Calculated properties

| formula | symmetry | case | lab value | method | average volume per atom [Å³ per atom] |
|---|---|---|---|---|---|
| Ti₂PtRuSi₂ | No. 31 | - | - | DFT (r2SCAN) | 14.6 |
| La₃O₄Br | No. 123 | - | - | r2SCAN+D3(BJ)-ATM | 19.8 |
| La2PdAgGe2 | P-6m2 | - | - | MACE-MPA-0 (machine-learned potential) | 24.2 |
| paramontroseite vanadium dioxide | - | -1.2% biaxial strain in the (010) plane | unstrained VO2 (Pnma): volume = 11.21 Å³/atom (diffraction) | HSE12s | 10.4 |